First-principles data

When trigonal HfZrSnO6 [P3m1, No. 156] (at 7.5 GPa) is calculated with DFT-LDA, the conduction-band effective mass is 0.74 m_e.
We ran RPBE on Rb2GeF6 [P-3m1] and found that its cell volume per atom is 18.5 Å3/atom. Experimentally, Rb2GeF6 (P-3m1) has a volume of 15.61 Å³/atom (diffraction).
When Pb2Si4CGe5 [P3m1] is calculated with PET-OMat-S (machine-learned potential), the formation energy from the elements is 0.39 eV per atom.
When trigonal Zr2Sn3S5Se5 [P3m1, No. 156] is calculated with RPBE (remark: doubtful: it includes the strain energy of another functional's geometry), the formation energy from the elements is -0.73 eV per atom.
We ran GGA-PBE on tetragonal strontium peroxide [I4/mmm, No. 139] and found that its cell volume per atom is 14.5 Å3/atom. Experimentally, it has a volume of 13.76 Å³/atom (diffraction).
When tetragonal Cd4HgS5 [I-4, No. 82] is calculated with GGA-PBEsol, the calculated energy gap is 0.68 eV.
We ran DFT-LDA on AgSb [Cmcm] and found that its N(E) within ~0.4 eV of EF is 0.417 states/eV per atom.
We ran r²SCAN on tetragonal CdZnSe2 [I-42d, No. 122] and found that its B0 is 59 GPa.
When Hg3S2Se [Cm] is calculated with MACE-MPA-0 (machine-learned potential), the cell volume per atom is 28.4 Å3/atom.
We ran GGA-PBE on ScGa2Al3N6 [Cm] and found that its cell volume per atom is 11.6 Å3/atom.
We ran GGA-PBEsol on rhombohedral GaAl4As5 [R3m, No. 160] and found that its lowest ω_opt(Γ) (< 0 if imaginary) is 46.64 1/cm.
We ran rSCAN on trigonal SbGaAs2 [P3m1, No. 156] and found that its N(E) within ~0.2 eV of EF is 0.142 states/eV per atom.